First-principles data

Within r2SCAN+rVV10, Rb2Ba3Au18 (space group R-3m, rhombohedral) is found to have an average surface energy of the equilibrium crystal shape of 0.47 J/m2, an area fraction of the dominant facet family in the Wulff shape of 61 %, an equilibrium morphology flatness of 3.14, an equilibrium crystal shape (ECS) elongation of 1, a sphericity of the equilibrium crystal shape of 0.74 and an energy of formation for a particle 5 nanometres in size of -0.277 eV/atom.

Ag2Te3O8 (space group P21/c, monoclinic) was studied in DFT-r2SCAN, where its mass per unit volume equals 6.17 g/cm3 and its cohesive energy (E_coh) equals 3.51 eV/atom.

The (101) facet of Ti15SiO32 (space group I-4m2, tetragonal) (on: cation) was studied in r2SCAN+U, where its E_ads (H2O, metal/metalloid ion site) equals -0.99 eV, its E_ads (NH3, metal/metalloid ion site) equals -1.24 eV and its adsorption energy difference (H2O minus NH3) at a metal or metalloid cation site equals 0.25 eV.

Cu3Ti4Te8 (space group P-3m1) was studied in DFT-r2SCAN, where its mass per unit volume equals 6.67 g/cm3, its decomposition energy ΔEd (compound minus competing phases) equals 118 meV per atom, its cohesive energy (E_coh) equals 3.78 eV/atom and its density of states at the Fermi energy equals 0.32 per eV per atom.

The (51-2) surface of Sc4V7C9 (space group Cm) was studied in DFT-r2SCAN, where its surface energy γ equals 1.42 J/m2.

ordered In0.75Al0.25N (space group Cm, monoclinic) was studied in DFT-HSE06, where its computed minimum direct energy gap equals 1.47 eV, its computed band gap in the presence of spin-orbit coupling equals 1.47 eV, its mass per unit volume equals 6.31 g/cm3 and its decomposition energy ΔEd (compound minus competing phases) equals 126 meV per atom.

Within DFT-r2SCAN, ThGeO4 (thorium orthogermanate) (space group I41/a, tetragonal) is found to have a compression modulus of 189 GPa. Measurements on ThGeO4 (I41/a) find a bulk modulus of 186 GPa (powder, synchrotron XRD in diamond-anvil cell).

ZnAl2P2S (space group Pca21) was studied in DFT-r2SCAN, where its average volume per atom equals 20.2 Å³/atom.

La2NF (space group Fd-3m) was studied in DFT-r2SCAN, where its mass per unit volume equals 7.08 g/cm3, its cohesive energy (E_coh) equals 5.65 eV/atom and its density of states at the Fermi energy equals 0.394 per eV per atom.

TiB31CN31 (space group R3m, rhombohedral) was studied in DFT-r2SCAN, where its shear modulus μ equals 341 GPa and its tensile modulus equals 784 GPa.

Cs2AuH2 (space group Cmce, orthorhombic) was studied in r2SCAN+rVV10, where its mass per unit volume equals 4.10 g/cm3, its decomposition energy ΔEd (compound minus competing phases) equals 57 meV per atom, its cohesive energy (E_coh) equals 2.26 eV/atom and its density of states at the Fermi energy equals 0.29 per eV per atom.

Within the study of a defect (r2SCAN, along one configuration coordinate), a substitutional B impurity at the C site (B_C) in Si(CN2)2 (silicon dicarbodiimide) (space group Pn-3m, cubic) is found to have a total Huang-Rhys (HR) factor of the defect centre of 5.5 and a width of the acceptor-related luminescence band at room temperature of 0.72 eV.

BiAs3O6 (space group P-1, triclinic) was studied in DFT-r2SCAN, where its computed minimum direct energy gap equals 3.41 eV and its computed band gap in the presence of spin-orbit coupling equals 2.96 eV.

The (023) facet of Ta10C9 (space group C2/m, monoclinic) was studied in DFT-r2SCAN, where its surface energy γ equals 3.01 J/m2.

Sr3Ge7Si5O27 (space group P1) was studied in DFT-HSE06, where its computed bandgap energy equals 5.63 eV.

Within HSEsol, Mg8InTe6Se3 (space group P1, triclinic) is found to have a computed band gap in the presence of spin-orbit coupling of 1.27 eV and a decomposition energy ΔEd (compound minus competing phases) of 71 meV per atom.

Within rev-vdW-DF2, Cs3Li2CuSeS2 (space group Pmmn, orthorhombic) is found to have a mass per unit volume of 4.42 g/cm3 and a decomposition energy ΔEd (compound minus competing phases) of 54 meV per atom.

YSiTe3 (space group R-3, rhombohedral) was studied in DFT-r2SCAN, where its enthalpy of formation equals -0.92 eV/atom.

Within r2SCAN+rVV10, HgIn2SnP4 (space group I-42m, tetragonal) is found to have an average volume per atom of 25.3 Å³/atom.

Tb5Mg24 (space group I-43m, cubic) was studied in DFT-r2SCAN, where its compression modulus equals 41 GPa.

Within r2SCAN+U+rVV10, CoMoTeO6 (space group P21212, orthorhombic) is found to have a compression modulus of 71 GPa.

Hf2B2O7 (space group Pnma, orthorhombic) was studied in DFT-r2SCAN, where its enthalpy of formation equals -3.24 eV/atom.

In (indium metal) (space group Pmmm, orthorhombic) was studied in r2SCAN+rVV10, where its average volume per atom equals 26.9 Å³/atom. Measurements on In (I4/mmm) find a volume of 26.02 Å³/atom (diffraction).

Within r2SCANh, Ca3Ga3TaSi2O14 (calcium tantalum gallium silicate) (space group P321, trigonal) is found to have an enthalpy of formation of -2.93 eV/atom.